DFT results

compound & symmetry & system & theory & remark & result & measured \\
\hline
klockmannite cupric selenide & P6$_3$/mmc & under biaxial strain of +2.4% in the (0001) plane & LDA & - & strain perpendicular to the (0001) plane -0.995 % & - \\
MnCrCl$_6$ & R3 & - & rev-vdW-DF2 & - & formation energy from the elements -1.17 eV/atom & - \\
Cd$_2$Sn$_2$P$_2$IBr & - & sheet & PBEsol & - & calculated minimum vertical band gap 1.003 eV & - \\
IrTi$_5$Hf$_2$Si$_8$ & Pm & +3.6% biaxial strain in (010), no Poisson relaxation & PET-OMat-S (machine-learned potential) & - & E(ε) − E(0) 38.72 meV/atom; mean in-plane stress (negative in compression) 10.22 GPa & - \\
rutile tin(IV) oxide & - & - & PET-MAD-S 1.6 (machine-learned potential) & - & atomic volume 12.1 Å3/atom & volume = 11.91 Å³/atom (diffraction) \\
ZnHgSSe & R3m & - & PBE & without LO-TO splitting & highest optical phonon frequency at Γ 278 1/cm & - \\
MoW$_2$N$_3$ & Imm2 & - & SevenNet-0 (machine-learned potential) & - & formation energy from the elements -0.29 eV/atom & - \\
Zn2Ni3O5 & R-3m & no spin & PBE & - & energy with respect to the ferromagnetically initialized state 273.6 meV per Ni atom & - \\